Calculated properties

According to HSE06 hybrid DFT, CaLaRhPt in Amm2, #38 (remark: without LO-TO splitting) has an ω_max(Γ) of 186 1/cm.

According to DFT (PBEsol), MgTlO6I in P312 (at 8 GPa) (remark: without LO-TO splitting) has an ω_max(Γ) of 722 1/cm.

At the MACE-MPA-0 (machine-learned potential) level, MnInSn in I4mm, #107 (remark: without LO-TO splitting) shows an ω_max(Γ) of 133 1/cm.

According to HSE06 hybrid DFT, Sr2IrH5 in I4mm, #107 (+2.4% uniaxial strain parallel to [001]) (remark: without LO-TO splitting) has an ω_max(Γ) of 2001 1/cm.

According to DFT (PBEsol), scandium aluminate in P2_1/m, #11 ((100) biaxial strain, ε = +3%) (remark: without LO-TO splitting) has an ω_max(Γ) of 770 1/cm.

According to PET-OMat-S (machine-learned potential), Zr2Co in I4/mmm, #139 (lattice parameters set to Ti2Co values) (remark: without LO-TO splitting) has an ω_max(Γ) of 296 1/cm.

At the PET-OMat-S+D3(BJ) (machine-learned potential) level, Ba2TcH7 in Cm (+4.5% shear strain between [001] and [010]) (remark: without LO-TO splitting) shows an ω_max(Γ) of 1954 1/cm.

According to DFT (PBEsol), CsHO in Cmc2_1, #36 (ε_biax = +3% in the (001) plane, all other strains zero) (remark: without LO-TO splitting) has an ω_max(Γ) of 3376 1/cm.

According to DFT-LDA, ZrTiTe4 in P2/m, #10 ((100) biaxial strain, ε = -1.2%) (remark: without LO-TO splitting) has an ω_max(Γ) of 259 1/cm.

According to SevenNet-0 (machine-learned potential), Hg2MgSe2Te in Immm (remark: without LO-TO splitting) has an ω_max(Γ) of 180 1/cm.

According to PET-OMat-S (machine-learned potential), Al5AsSb4 in R3m (remark: without LO-TO splitting) has an ω_max(Γ) of 348 1/cm.

According to rVV10, Sn2MoSiO6 in R3 (remark: without LO-TO splitting) has an ω_max(Γ) of 649 1/cm.

At the rev-vdW-DF2 level, SrRhSn in P4/nmm (+3% uniaxial strain along [110]) (remark: without LO-TO splitting) shows an ω_max(Γ) of 172 1/cm.

According to DFT (PBEsol), Si7C in Pmm2, #25 (remark: without LO-TO splitting) has an ω_max(Γ) of 699 1/cm.

According to MACE-MPA-0+D3(BJ) (machine-learned potential), rhombohedral antimony telluride in R-3m, #166 (shear strain of +1.2% between the [1-100] and [11-20] directions) (remark: without LO-TO splitting) has an ω_max(Γ) of 174 1/cm. Experiment gives unstrained Sb2Te3 (rhombohedral, R-3m) a highest zone-centre phonon of 165 cm⁻¹ (Raman spectroscopy).

At the HSE06 hybrid DFT level, MgZn3Se2Te2 in Cm (remark: without LO-TO splitting) shows an ω_max(Γ) of 278 1/cm.

At the r2SCAN meta-GGA level, NiCu3Mg2 in P-3m1, #164 (remark: without LO-TO splitting) shows an ω_max(Γ) of 281 1/cm.

At the MACE-MPA-0 (machine-learned potential) level, CuZnHgBSe4 in I-4, #82 (lattice parameters set to CuZnHgBS4 values) (remark: without LO-TO splitting) shows an ω_max(Γ) of 636 1/cm.

According to r2SCAN meta-GGA, LuScB2O6 in R-3, #148 (lattice parameters set to LuAlB2O6 values) (remark: without LO-TO splitting) has an ω_max(Γ) of 1354 1/cm.

According to r2SCAN meta-GGA, TaCoSi in F-43m, #216 (remark: without LO-TO splitting) has an ω_max(Γ) of 341 1/cm.

At the r2SCAN meta-GGA level, HfTiZnGa in I-4m2 (remark: without LO-TO splitting) shows an ω_max(Γ) of 247 1/cm.

According to DFT (PBEsol), CaSbO2Cl in P2_1/m, #11 ((001) biaxial strain, ε = +1%) (remark: without LO-TO splitting) has an ω_max(Γ) of 629 1/cm.

At the r2SCAN meta-GGA level, Ta3N in P-6m2, #187 (remark: doubtful; without LO-TO splitting) shows an ω_max(Γ) of 564 1/cm.

At the DFT (PBEsol) level, NaLiAg2HfS4 in P-42m, #111 ((001) biaxial strain, ε = +1%) (remark: without LO-TO splitting) shows an ω_max(Γ) of 432 1/cm.